DFT results

Within r2SCAN+SOC, Pt5AlGe (P4/mmm, #123) is found to have a mean atomic volume of 15.5 Å³ per atom.

TiW2CrN4 (P3m1, #156) (ordered, space group P3m1, 4% unlike pairs) was studied in PET-OMat-S (machine-learned potential), where its mean atomic volume equals 9.8 Å³ per atom.

Within DFT-LDA, WSiC2 (R3m) (+1.6% uniaxial strain along [1-100]) is found to have a density of states within about 0.2 eV of the Fermi energy of 0.394 states/eV per atom and an average Fermi velocity of 3.437 10⁵ m/s.

NaPbCoH6 (F-43m) was studied in SCAN, where its hole conductivity effective mass (directional harmonic mean) equals 1.498 m0.

Measurements on ScFeO3 (R3c) find an ordered moment of 3.71 μB (for Fe, 5 K, neutron powder diffraction). ScFeO3 (R-3c, #167) was studied in HSE06 hybrid DFT, where its largest on-site spin moment equals 0.965 μ_B.

MnMoO4 (C2/c) (on the lattice of CuMoO4) was studied in HSE06 hybrid DFT, where its largest on-site spin moment equals 4.175 μ_B.

Within PET-MAD-S 1.6 (machine-learned potential), ZrScAg8 (C2/m, #12) is found to have a G_VRH of 29.74 GPa, a Young's modulus (Voigt–Reuss–Hill average) of 80.55 GPa, a Voigt-Reuss-Hill Poisson ratio ν_VRH of 0.354, a polycrystalline P-wave velocity of 3.805 km/s, a polycrystalline shear wave velocity of 1.808 km/s and a Debye temperature derived from elastic moduli of 230.1 K.

Within AM05, MoPt3Co2 (P-6m2) is found to have a total magnetic moment per atom of 0.74 μ_B/atom.

CrRuFeGa (F-43m, #216) was studied in PBEsol+DMFT, where its largest screened d-shell local moment in the paramagnetic phase equals 1.424 μ_B, its maximum short-time (τ = 0) d-shell moment equals 2.378 μ_B and its effective mass enhancement equals 2.413.

Within MS0, Nb2Rh2AlSb (I-42d, #122) (remark: doubtful) is found to have an average electron effective mass of 0.19 m0.

AsCl3 (R-3, #148) (3 GPa) was studied in evGW0@r2SCAN, where its calculated electronic band gap equals 5.66 eV.

Within GGA-PBEsol, RhIn2 (Fm-3m) is found to have a lowest zone-center optical phonon frequency (negative if imaginary) of 144.6 cm⁻¹.

Y2ZrC3 (P-3m1, #164) (lattice fixed to that of Y2ZrN3) was studied in HSE06 hybrid DFT, where its calculated electronic band gap equals 0.00 eV.

Within MACE-MPA-0+D3(BJ) (machine-learned potential), Ga5Al3Te3Se5 (P3m1, #156) ([11-20]–[1-100] shear strain: +2.4%) is found to have a ΔE vs. the undeformed cell of 1.210 meV atom⁻¹ and a shear stress τ of 0.606 GPa.

Within GGA-PBEsol, Sr2AsF (R-3m, #166) (remark: doubtful: the cell is unstable against strain in DFT) is found to have a single-crystal elastic constant C11 of 55.62 GPa, a single-crystal elastic constant C12 of 38.87 GPa, a single-crystal elastic constant C13 of 22.28 GPa, a single-crystal elastic constant C33 of 33.32 GPa and a single-crystal elastic constant C44 of 19.28 GPa.

Within r2SCAN+D3(BJ), C2H6Cd (P2_1/c, #14) (2 GPa) is found to have a unit cell dimension a of 6.682 angstrom, a unit cell dimension b of 7.307 angstrom, a unit-cell edge length c of 7.171 angstrom, a mass per unit volume of 2.999 g/cm³, an avg. NN distance r_NN of 1.204 angstrom and a shortest H–X distance (X in the first shell) of 1.087 angstrom.